Simulation summary

At the r2SCAN+rVV10 level, RbAgSb$_{2}$Te$_{4}$ in R$\bar{3}$m shows a net moment of 0.00 μB per atom.

According to r2SCAN+D3, Y(NH$_{2}$)$_{3}$ in P2$_{1}$/c has an energy of formation of -0.68 eV per atom.

According to r2SCAN meta-GGA, KBaBi$_{2}$O$_{6}$ in Fm$\bar{3}$m has a net moment of 0.00 μB per atom.

According to DFT (PBEsol), RaPd2Ge in Pmmn has a resistivity at 300 K of 24.1 μΩ cm.

At the r2SCAN meta-GGA level, CaFe2O4-type BaLa$_{2}$O$_{4}$ shows a static permittivity of 28.1.

According to r2SCAN meta-GGA, ZnInGaO$_{4}$ in R3m has a volume of 11.6 Å³ per atom.

At the r2SCAN+rVV10 level, RbIn$_{4}$IBr$_{4}$ in P4 shows a volume of 32.8 Å³ per atom.

At the r2SCAN+D4 level, CuNb$_{2}$Se$_{4}$ in P3m1 shows an energy of formation of -0.85 eV per atom.

Experiment gives GaSeBr (phase not stated) a density of 3.96 g/cm³. At the HSE06+D3 level, GaSeBr in P3m1 shows a calculated least direct gap of 2.67 eV, a density of 4.74 g/cm³ and an energy above competing phases of 15 meV/atom.

At the r2SCAN meta-GGA level, YMgPdSn in F$\bar{4}$3m shows a mean absorption of a small sphere in water from 700 to 1350 nm of 6.4 μm² per μm³ and a mean absorption of a small sphere in water from 400 to 700 nm of 17.7 μm² per μm³.

At the an optimally tuned hybrid (PBE-based) level, RbBS2 in R3m shows a tuned share of exact exchange at short range of 37.3 % and a spread of the Wannier function that it's tuned on of 4.07 Å².

According to r2SCAN meta-GGA, InS in Pnnm has a rise of pressure for each kelvin at fixed volume and 300 K by r2SCAN of 0.40 MPa/K and a thermal expansion along the least expanding axis at 300 K by r2SCAN of -2.9 10⁻⁶/K.

According to HSE06 hybrid DFT, Rb2CuHCl6 in I4/mmm, no. 139 has a calculated least direct gap of 1.81 eV.

At the DFT (PBEsol) level, SrSn$_{2}$ in R$\bar{3}$m shows a logarithmic mean energy of the phonons that couple of 9.3 meV and a product of λ and the phonons' mean square energy of 17 meV².

At the DFT (PBEsol) level, ScP$_{2}$O$_{6}$F in I$\bar{4}$2d shows a net moment of 0.00 μB per atom.

According to r2SCAN meta-GGA, Lu2Si2O7 in Fd-3m (remark: without LO-TO splitting) has a top optical phonon of 808 cm⁻¹.

According to r2SCAN meta-GGA, Li$_{2}$MgBr$_{4}$ in Pmn2$_{1}$ (remark: without LO-TO splitting) has a top optical phonon of 338 cm⁻¹.

At the HSE06 hybrid DFT level, LiPbSeBr in P4/nmm shows a calculated least direct gap of 1.64 eV.

According to DFT (PBEsol), Sr3CdZn5O9 in Cc has a density of 5.39 g/cm³.

In experiments on CaAl2 (Fd-3m), the density is 2.405 g/cm³ (X-ray density). According to DFT (PBEsol), C15 CaAl2 in Fd-3m has a density of 2.49 g/cm³ and a states at Fermi level of 0.45 per eV per atom.

At the r2SCAN+rVV10 level, CdBrF in P4/nmm shows a volume of 18.9 Å³ per atom.

At the r2SCAN+D4 level, AgCuI$_{2}$ in F$\bar{4}$3m shows a volume of 30.6 Å³ per atom.

In experiments on CoO (Fm-3m), the Curie-Weiss temperature is -330 K (MgO type). According to r2SCAN+U fit to orders, rocksalt CoO in Fm$\bar{3}$m (transition: Néel) has a mean-field Néel temperature by the fit to orders of 351 K, a Curie-Weiss temperature by the fit to orders of -198 K, a magnon bandwidth by the fit to orders of 68 meV and a magnon speed by the fit to orders of 19.7 km/s.

According to r2SCAN meta-GGA, ThCr2Si2-type SrCo2Si2 in I4/mmm has a resistivity at 300 K of 15.3 μΩ cm.

At the a calculation of effective masses (r2SCAN on HSE06+D3's structure, without spin-orbit coupling) level, SnGeI$_{4}$ in Pm shows a distance from the holes' edge to the other spin's of 0.00 eV.

According to r2SCAN meta-GGA, KYHgTe$_{3}$ in Cmcm has an electronic permittivity of 7.22.

According to phonons alone in r2SCAN, at 300 K, GaHf2SbTe2 in P-4m2 has a mean free path of electrons at 300 K of 22.3 nm.

According to DFT (PBEsol), Sc$_{2}$ReOs$_{3}$ in P6$_{3}$/mmc has an energy of formation of -0.35 eV per atom.

According to time-dependent LDA, alpha-NaAlO$_{2}$ has a main peak of electron energy loss by TDDFT of 23.5 eV.

In experiments on CsBi3S5 (Pnma), the volume is 28.82 Å³/atom (diffraction). According to r2SCAN+rVV10, CsBi$_{3}$S$_{5}$ in Pnma (no spin) has a volume of 28.9 Å³ per atom.

According to r2SCAN meta-GGA, CsBaSb in Pnma has an electronic permittivity by r2SCAN of 6.37.

According to r2SCAN meta-GGA, Li3In3Mo2O12 in R3 (remark: without LO-TO splitting) has a top optical phonon of 859 cm⁻¹.